Calculated properties

We ran HSE06 on Rb2BiOF5 (I4mm, tetragonal) and found that its mean atomic volume is 21.3 Å³ per atom.

When Sr2CN2F2 (P-3m1) is calculated with HSE06, the calculated Eg^dir is 4.947 eV.

We ran MS-PBEl on Li5AlO4 (P2/m, monoclinic) and found that its mean atomic volume is 7.9 Å³ per atom. Experimentally, Li5AlO4 (Pmmn) has a volume of 9.35 Å³/atom (diffraction).

When InAlSb2 (P3m1, trigonal) (-2.25% biaxial strain in the (0001) plane, other dimensions held) is calculated with r2SCAN+rVV10, the E_strain is 13.37 meV atom⁻¹ and the average of the two in-plane principal stresses (tension taken as positive) is -3.099 GPa.

When Cs2Mg2SnTe4 (C2/m) is calculated with MS0, the harmonic average of the effective mass of holes over crystal directions is 0.795 m_e.

We ran r2SCAN+rVV10 on PtPdSe4 (P21/c, monoclinic) (+4.5% biaxial strain in the (001) plane) (remark: without LO-TO splitting) and found that its ω_max(Γ) is 245 1/cm.

We ran r2SCAN+rVV10 on W2OF8 (C2/m, monoclinic) (+3.6% biaxial strain in the (001) plane, other dimensions held) and found that its lowest zone-center optical phonon frequency (negative if imaginary) is 19.45 1/cm.

We ran LDA on Au2CdSiSe4 (I-42m, tetragonal) and found that its lowest zone-center optical phonon frequency (negative if imaginary) is -32.91 1/cm.